Task: estimate the PBEsol result for NbO₄V (space group No. 65) (biaxially strained by +0.5% in the (001) plane).
Answer: magnetic moment per atom 0.30 Bohr magnetons per atom

Task: estimate the rVV10 result for CdCl2-type nickel dichloride.
Answer: magnetic moment per atom 0.67 Bohr magnetons per atom

Task: estimate the PBE result for 1T-FeCl2 (space group P-3m1) (on the lattice of FeBr2).
Answer: magnetic moment per atom 1.33 Bohr magnetons per atom
Experimentally, unstrained FeCl2 (R-3m) has a saturation moment per atom of 1.467 μB (single crystal, in a saturating field, 4.2 K, saturation magnetisation above the metamagnetic transition).

Task: estimate the r2SCAN result for NbO₈TiV₂ (space group No. 47) (external pressure of 20 GPa).
Answer: magnetic moment per atom 0.23 Bohr magnetons per atom

Task: estimate the PBE+D3(BJ) result for tolbachite (CuCl2) (space group C2/m).
Answer: magnetic moment per atom 0.31 Bohr magnetons per atom

Q: What does r2SCAN give for cobalt metal (space group No. 225)?
A: The magnetic moment per atom is 1.81 Bohr magnetons per atom.
Experiment gives it a saturation moment per atom of 1.7 μB (fcc, bulk phase value).

Task: estimate the PBE result for Co₂Fe₅ (space group No. 69) (biaxially strained by -2.4% in the (001) plane).
Answer: magnetic moment per atom 2.21 Bohr magnetons per atom

Q: What does PBEsol give for FeNi₃ (space group No. 47)?
A: The magnetic moment per atom is 1.09 Bohr magnetons per atom.
Measurements on FeNi3 (Cu3Au type, Pm-3m) find a saturation moment per atom of 1.2 μB (ordered, approximate).

Q: What does PBE give for AsCu₃Mn₃P₂ (space group No. 189) (remark: not the ground state)?
A: The magnetic moment per atom is 1.01 Bohr magnetons per atom.

Q: What does PBE give for AsCrNi (space group No. 189) (biaxially strained by -2.4% in the (0001) plane)?
A: The magnetic moment per atom is 0.96 Bohr magnetons per atom.
In the lab, AsCrNi (P-62m) shows a net moment of 0.37 μB/atom (at 4.2 K, from magnetisation, by an Arrott plot, on a polycrystal).

Task: estimate the PBE+U result for Ba₆IrMn₅O₁₈ (space group No. 156).
Answer: magnetic moment per atom 0.65 Bohr magnetons per atom

Q: What does r2SCAN give for K3MnF5 (space group P4/mbm)?
A: The magnetic moment per atom is 0.56 Bohr magnetons per atom.

Task: estimate the r2SCAN result for AgF₃Fe (space group No. 62).
Answer: magnetic moment per atom 0.00 Bohr magnetons per atom

Task: estimate the PBE+D3(BJ) result for NbS₈VW₂ (space group No. 25) (+1% uniaxial strain parallel to [100]).
Answer: magnetic moment per atom 0.11 Bohr magnetons per atom

Q: What does WC give for Mn₂Ni₅Pt (space group No. 47) (+1% uniaxial strain parallel to [100])?
A: The magnetic moment per atom is 1.11 Bohr magnetons per atom.

Task: estimate the PBEsol result for tetragonal SRO327.
Answer: magnetic moment per atom 0.28 Bohr magnetons per atom

Task: estimate the PBE+U result for F₇Rb₃V (space group No. 127).
Answer: magnetic moment per atom 0.09 Bohr magnetons per atom

Q: What does PBEsol give for Al₃Co₄Si (space group No. 146) (biaxially strained by +1.6% in the (0001) plane)?
A: The magnetic moment per atom is 0.02 Bohr magnetons per atom.

Q: What does SCAN give for Fe₆NiPt (space group No. 123)?
A: The magnetic moment per atom is 2.27 Bohr magnetons per atom.

Task: estimate the PBE result for CuMgO₆Zn₄ (space group No. 156) (biaxially strained by +3% in the (0001) plane).
Answer: magnetic moment per atom 0.05 Bohr magnetons per atom

Task: estimate the r2SCAN result for Co₂Fe₃Ni (space group No. 123).
Answer: magnetic moment per atom 2.27 Bohr magnetons per atom

Task: estimate the PBE+U result for Gd₂PbSe₄ (space group No. 122).
Answer: magnetic moment per atom 0.00 Bohr magnetons per atom

Task: estimate the r2SCAN result for N₄VZr₃ (space group No. 65).
Answer: magnetic moment per atom 0.03 Bohr magnetons per atom

Task: estimate the PBEsol result for B₂C₂MnPd₃ (space group No. 187).
Answer: magnetic moment per atom 0.21 Bohr magnetons per atom